Simulation summary

Compound	Symmetry	System	Method	Remark	Result	experiment
CeNiSn	Pnma, orthorhombic	Pna2_1 starting structure	GGA-PBEsol	-	V/N 20.3 Å³ per atom	volume 21.77 Å³/atom (diffraction)
rock-salt LaP	Fm-3m	-1.5% biaxial strain in the (001) plane	PBE+D3(BJ)	without LO-TO splitting	maximum zone-center phonon frequency (no LO-TO splitting) 206 cm⁻¹	-
Fe3Co8Pd	P2/m, monoclinic	-2% biaxial strain parallel to (010)	PET-OMat-S (machine-learned potential)	-	total energy per atom referenced to zero strain 5.208 meV per atom; average of the two in-plane principal stresses (tension taken as positive) -3.927 GPa	-
NbMoO5	Amm2, orthorhombic	-1.5% biaxial strain parallel to (001)	GGA-PBEsol	-	maximum first-shell Nb–neighbour separation r_max 2.003 Å; out-of-plane strain normal to (001) 1.616 %	-
SnZnS2	Cm	-	PBE+D3(BJ)	-	average electron effective mass 0.26 m_0	-
Ag3Cu3Sn2	Pmm2, orthorhombic	-	LDA	-	softest optical mode frequency at q = 0 (negative if unstable) 57.82 cm⁻¹	-
Zn4Te3S	Cc, monoclinic	P1 ordered phase, 42% dissimilar pairs	HSE	-	computed bandgap 1.87 eV	-
In2AlAsSb2	Imm2	-	r²SCAN	-	a-axis lattice constant 4.415 Å; lattice parameter b 13.34 Å; unit-cell parameter c 6.255 Å; mass density 5.184 g cm⁻³; ⟨dNN⟩ 2.623 Å; d_min(Al–first shell) 2.547 Å	-
TiMo2N3	P63/mmc, hexagonal	-	PET-OMat-S (machine-learned potential)	-	V/N 10.0 Å³ per atom	-
NiAs-type BaO	P63/mmc	+1% biaxial strain in the (0001) plane, other dimensions held	GGA-PBE	-	computed bandgap 2.49 eV	unstrained BaO (rocksalt, Fm-3m): band gap 4.0 eV
Tb4Fe7Sn6	Im-3m, cubic	-	GGA-PBE	-	a-axis lattice constant 8.689 Å	-
K2Ni3O4	C2/c, monoclinic	-	r²SCAN	-	largest local magnetic moment (spin contribution) 1.600 Bohr magnetons	-
Cd2HfSiN4	Pc, monoclinic	-	HSE06@PBE	-	computed minimum direct band gap 2.715 eV	-
Sr2HfZrO6	P4/mmm, tetragonal	-	HSE06@PBE	-	computed bandgap 5.39 eV	-
CoNiCuAl3	Pm, monoclinic	-1.5% biaxial strain parallel to (010)	GGA-PBEsol	-	mean density of states in a window of roughly ±0.4 eV centred on EF 0.419 states/eV per atom; near-EF spin polarization -6.31 %; largest local magnetic moment (spin contribution) 0.421 Bohr magnetons; total energy per atom referenced to zero strain 2.872 meV per atom; average of the two in-plane principal stresses (tension taken as positive) -2.578 GPa	-
Sn3S4Se2	-	sheet, +1.5% uniaxial strain in its plane, at right angles to a shortest lattice vector	PBE+D3	-	valence band maximum below the vacuum level 6.19 eV	-
copper monoselenide	P4/nmm, tetragonal	under uniaxial strain of +0.8% in the [110] direction	PBE+D3(BJ)	without LO-TO splitting	maximum zone-center phonon frequency (no LO-TO splitting) 238 cm⁻¹	unstrained CuSe (hexagonal CuSe, P63/mmc): highest zone-centre phonon 262 cm⁻¹ (powder, micro-Raman spectroscopy)
PdNiZn2	P4/mmm, tetragonal	-	GGA-PBEsol	doubtful: it includes the strain energy of another functional's geometry	formation enthalpy -0.36 eV/atom	-
CoRu3Si8	Pm-3m, cubic	-	GGA-PBEsol	-	mass density 5.702 g cm⁻³; ⟨dNN⟩ 2.321 Å; a-axis lattice constant 5.549 Å; ⟨dNN⟩ (Ru site, 8-fold coordination) 2.447 Å	-
HfNb4N5	I4/m, tetragonal	-	PET-OMAD-S (machine-learned potential)	-	Voigt–Reuss–Hill shear modulus 142.3 GPa; Hill Young's modulus EH 365.6 GPa; C11 519.0 GPa; C12 158.4 GPa; C13 131.3 GPa; C33 674.8 GPa	-
GaAlNAs	Pmm2, orthorhombic	-	AM05	-	formation enthalpy -0.32 eV/atom	-
LuRhCo	Imma, orthorhombic	-3% biaxial strain parallel to (001)	GGA-PBEsol	-	maximum first-shell Rh–neighbour separation r_max 3.081 Å; out-of-plane strain normal to (001) 3.670 %	-
InGa2N2As	P3m1, trigonal	-3% biaxial strain parallel to (11-20)	PBE+D3(BJ)	-	computed bandgap 0.00 eV	-
Ag3Au3Sn2	R3m	-	r²SCAN	-	mean density of states in a window of roughly ±0.2 eV centred on EF 0.256 states/eV per atom	-